Simulation summary

Compound, Space group, System, Method, Remark, Result, lab value
monoclinic ordered Hf₁.₅Ti₀.₅N, No. 9, "Nb-for-Ti substitution (NbTi), 1 in every 6 substituted", PET-OMat-S (machine-learned potential), -, energy of substitution 0.44 eV, -
tetragonal Sc-Ag compound ScAg₂, No. 139, -, LDA, -, DOS within ~0.4 eV of E_F 0.444 states/eV per atom, -
triclinic ordered Na₀.₅Li₀.₅Sc₂AuO₄, No. 2, -, PBE, doubtful, directional harmonic mean hole mass ⟨1/m_h*⟩⁻¹ 0.679 mₑ, -
PbSn4SeTe4, I4mm, "(110) surface, 9.6 Å film", r²SCAN, -, VBM depth below vacuum 4.46 eV, -
trigonal strontium cadmium arsenide (SrCd₂As₂), No. 164, -, PBEsol, -, atomic volume 25.1 Å^3/atom, -
orthorhombic Nb-Cu-Al compound Nb₂CuAl, No. 47, "Ga-for-Al substitution (GaAl), -0.5% equibiaxial strain parallel to (001), a {100} plane of the underlying tetragonal lattice, Ga doping level 25%", r²SCAN, -, DOS within ~0.4 eV of E_F 0.572 states/eV per atom, -
BiSbI2Br4, -, sheet, PBEsol, -, electron affinity 4.08 eV, -
hexagonal lithium carbide (LiC₆), No. 191, "neutral O in an interstitial position (Oᵢ), in the lithium-rich limit, using a cell of 42 atoms", r²SCAN, -, defect formation enthalpy ΔH_f -0.22 eV, -
Al2SeS, -, sheet, PBE+D3(BJ), doubtful, VBM depth below vacuum 5.97 eV, -
trigonal Sn₄Ge₇Si, No. 156, "neutral Si on the Ge site (SiGe) (site 7 of 7), 36-atom supercell", PBEsol, -, DOS within ~0.4 eV of E_F 0.152 states/eV per atom, -
hexagonal CaFI, No. 194, "(112̄0) surface, film thickness 11.0 Å", LDA, -, electron affinity 1.94 eV, -
hexagonal scandium phosphide (ScP), No. 194, "(112̄0) surface, film thickness 9.2 Å", r²SCAN, doubtful: it includes the strain energy of another functional's geometry, surface energy per unit area 1.58 J m⁻², -
cubic Y₄PN₃, No. 221, -, PBE, -, bulk modulus B_0 126 GPa, -
trigonal ordered Hf₀.₅Zr₀.₃₇₅Ti₀.₁₂₅S₂, No. 164, -, B3LYP, -, calculated E_gap 1.62 eV, -
InGa4PSb4, Cm, -, SevenNet-0 (machine-learned potential), without LO-TO splitting, highest optical phonon frequency at Γ 298 cm⁻¹, -
vanadium carbide (VC), -, "film with its surfaces parallel to the (001) planes, ~8 Å thick, outermost V replaced by Ti", PBE, -, DOS within ~0.2 eV of E_F 0.350 states/eV per atom, -
monoclinic ordered CuIn₀.₅Ga₀.₅O₂, No. 12, "neutral Cu monovacancy (VCu), 32-atom supercell, referenced to the pure elements", SevenNet-0 (machine-learned potential), -, defect formation enthalpy ΔH_f 0.83 eV, -
tetragonal ordered BaMo₀.₅W₀.₅O₄, No. 82, -, r²SCAN, -, D_calc 5.619 g/cm^3; ⟨d_NN⟩ 1.945 Å; length of lattice vector a 5.637 Å; cell parameter along the c axis 12.69 Å; Ba–neighbour distance averaged over the 8 closest atoms 2.765 Å, -
cubic V-Co-Al compound VCo₂Al, No. 225, -, PBEsol, -, length of lattice vector a 5.685 Å; D_calc 7.078 g/cm^3; ⟨d_NN⟩ 2.462 Å; shortest interatomic distance 2.462 Å, a = 5.77 Å
SnTiSiO6, P1, -, rigid-ion Morse (force field), doubtful: it relaxed to a cell whose proportions differ from the given one's by over 8%, atomic volume 17.1 Å^3/atom, -
monoclinic ordered Hf₀.₅Ti₀.₅O₂, No. 4, "(001) surface, film thickness 15.1 Å", SevenNet-0 (machine-learned potential), -, surface energy per unit area 2.23 J m⁻², -
GeSiO4, C2221, -, r²SCAN, -, atomic volume 14.3 Å^3/atom, -
orthorhombic hafnium zirconium aluminum carbide (HfZr₂AlC₄), No. 47, "neutral C monovacancy (VC) (next to 2 Al, 2 Hf and 2 Zr), 32-atom supercell, referenced to the pure elements", PET-OMAD-S (machine-learned potential), -, defect formation enthalpy ΔH_f -0.96 eV, -
orthorhombic ordered Sc₀.₈In₀.₂N, No. 71, "(010) surface, film thickness 9.0 Å", PBEsol, -, electron affinity 3.28 eV, -
trigonal ordered Ga₀.₅Al₀.₅N, No. 156, -, HSEsol, -, calculated maximum bandgap in the neighbourhood of the Fermi energy 3.871 eV; calculated HOMO-LUMO gap 3.871 eV, -
tetragonal barium sulfide (Ba₂S₃), No. 109, "(110) surface, film thickness 6.2 Å", optB88-vdW, -, electron affinity 2.52 eV, -
BAs, P63/mmc, "sheet, 1 layer", HSE06, -, calculated E_gap 1.18 eV, "bulk BAs (zincblende, F-43m): band gap 1.82 eV"
orthorhombic cadmium arsenide (CdAs), No. 61, "(001) surface, film thickness 8.2 Å", PBE, -, VBM depth below vacuum 4.54 eV, -
WMoN2, P3m1, "(11-20) surface, 8.7 Å film", LDA, -, surface energy per unit area 1.69 J m⁻², -
hexagonal Au-Ag-Sn compound Au₂AgSn₃, No. 187, -, LDA, doubtful: it includes the strain energy of another functional's geometry, E_f -0.14 eV/atom, -
CaMgAsBr, Pmm2, "neutral As vacancy, 32-atom cell", PBE, -, calculated maximum bandgap in the neighbourhood of the Fermi energy 0.638 eV; calculated HOMO-LUMO gap 0.194 eV, -
orthorhombic WSiGe, No. 59, "(010) surface, film thickness 4.0 Å", r²SCAN, -, DOS within ~0.2 eV of E_F 0.990 states/eV per atom, -